Simulation summary

SrNi2Si2 [I4/mmm]; DFT (r2SCAN); spin polarisation of the current, negative for the minority spin: 0.0 %; lowest plasma frequency of any direction: 4.91 eV; highest plasma frequency of any direction: 5.55 eV; resistivity times mean free path: 10.1 10⁻¹⁶ Ω m²; resistivity times mean free path, along the best axis: 8.9 10⁻¹⁶ Ω m²; resistivity times mean free path, along the worst axis: 13.6 10⁻¹⁶ Ω m²
LiScTe2 [I41/amd, #141]; DFT (r2SCAN); density: 4.90 g/cm³; energy above competing phases: 57 meV/atom; cohesive energy: 3.87 eV/atom
Rb3BiO4 [Pmn21]; r2SCAN+rVV10; computed band gap: 2.24 eV
GaTeCl [Pnnm, #58]; hybrid DFT (HSE06); computed least direct gap: 3.17 eV
Ti2NS2I [P21/m, #11]; optB86b-vdW; volume: 20.6 Å³ per atom
SnBr2 [Pnma, #62]; r2SCAN+rVV10; highest vibration at Γ, without the longitudinal shift: 179 cm⁻¹; frequency of the strongest Raman line: 145 cm⁻¹; scattering efficiency of the strongest Raman line above 50 cm⁻¹: 2356.9 10⁻⁹ per cm and steradian; scattering efficiency of all the Raman lines above 50 cm⁻¹, longitudinal ones aside: 5907.6 10⁻⁹ per cm and steradian; share of the strongest Raman line in the area of all above 50 cm⁻¹, longitudinal ones aside: 40 %
CaGeP2S6 [R3]; r2SCAN+rVV10; net moment: 0.00 μB per atom
NbO2Br [Ama2]; r2SCAN+D4; volume: 17.6 Å³ per atom
Rb2SbF5 [Cmcm]; DFT (r2SCAN); density: 4.32 g/cm³; energy above competing phases: -57 meV/atom; cohesive energy: 3.88 eV/atom
Ba2BiPaO6 [P21/c]; a calculation of effective masses (r2SCAN on HSE06's structure, without spin-orbit coupling); mean hole mass in r2SCAN: 1.00 mₑ; density-of-states mass of the electrons: 24.50 mₑ; electron mass in the lightest direction: 29.53 mₑ; electrons' distance to the next band at their edge: 0.06 eV; density-of-states mass of the holes: 1.49 mₑ; hole mass in the lightest direction: 0.84 mₑ
Nb4ReOs3 [Im-3m, #229]; PBE0; density: 14.79 g/cm³
rhombohedral ZnIn2S4; r2SCAN+rVV10, averaged at 300 K; mean hole mass: 0.81 mₑ
Na4SiO4 [P-1, #2]; DFT (r2SCAN); energy of formation: -2.28 eV per atom [experiment: formation enthalpy -490.3 kcal/mol (single crystal, 298 K)]
LiTlTe [Pnma, #62]; r2SCAN+rVV10 (remark: without LO-TO splitting); top optical phonon: 301 cm⁻¹
PbO [R3m, #160]; hybrid DFT (HSE06); volume: 19.4 Å³ per atom [experiment: PbO (P4/nmm): volume 19.67 Å³/atom (182 K, diffraction)]
KBaNbO4 [Pnma]; at 0 K, the Pockels tensor; largest clamped Pockels coefficient r: 0.00 pm/V; largest clamped n³r over the permittivity along the field: 0.00 pm/V; clamped n³r in the best direction: 0.0 pm/V
HgF2 [Pnma]; hybrid DFT (HSE06); computed least direct gap: 2.66 eV
PbLa2S4 [I-42d]; hybrid DFT (HSE06); computed band gap: 2.79 eV
Sn2BrF3 [P213]; hybrid DFT (HSE06); computed band gap: 4.07 eV
LaIr3Ga2 [P6/mmm, #191]; DFT (PBEsol); logarithmic mean energy of the phonons that couple: 7.2 meV; London penetration depth without defects: 57 nm; coherence length without defects: 25 nm; spread of the superconducting gap over the Fermi surface: 96 %; product of λ and the phonons' mean square energy: 136 meV²
PdGeS3 [C2/m, #12]; hybrid DFT (HSE06); computed band gap: 2.22 eV
KCaI2Br [Cmcm, #63]; r2SCAN+rVV10; volume: 36.6 Å³ per atom
arsenolite (As4O6) [Fd-3m]; hybrid DFT (HSE06); computed least direct gap: 5.47 eV [experiment: band gap 4.0 eV (senarmontite type)]
perovskite SrSnO3 [Pnma, #62]; DFT (r2SCAN); mean electron mass: 0.37 electron masses
SrAcAlO4 [C2/m, #12]; DFT (r2SCAN) (remark: without LO-TO splitting); top optical phonon: 645 cm⁻¹
CH2N2 [P21]; DFT (r2SCAN); electronic permittivity: 3.33; lowest optical vibration at Γ: 128 cm⁻¹; highest vibration at Γ, with the longitudinal shift: 3642 cm⁻¹; mean frequency of the polar vibrations: 206 cm⁻¹
ZrIn2 [Cmmm, #65]; DFT (r2SCAN); net moment: 0.00 μB per atom
CsMg4SnSb2 [P4/mmm, #123], wavelength: 633, thickness: 10; r2SCAN, for the best-conducting or the mean polarisation; energy of the lowest plasmon for the best-conducting or the mean polarisation: 10.40 eV
Sr2ZnAs2 [Pmmn, #59]; hybrid DFT (HSE06); computed band gap: 0.78 eV
Cs2Au2P2S6 [C2/m]; hybrid DFT (HSE06); computed least direct gap: 2.71 eV
BaTaNbO6 [P3, #143]; PBEsol, at 300 K with vibrations; volume at 300 K with vibrations by PBEsol: 15.47 Å³ per atom
BeZrN2 [P3m1, #156]; DFT (r2SCAN); hole mass in the heaviest direction: 1.38 mₑ; holes' distance to the next band at their edge: 0.00 eV; electrons' least distance to the next band, among the states near their edge: 3.32 eV; holes' least distance to the next band, among the states near their edge: 0.00 eV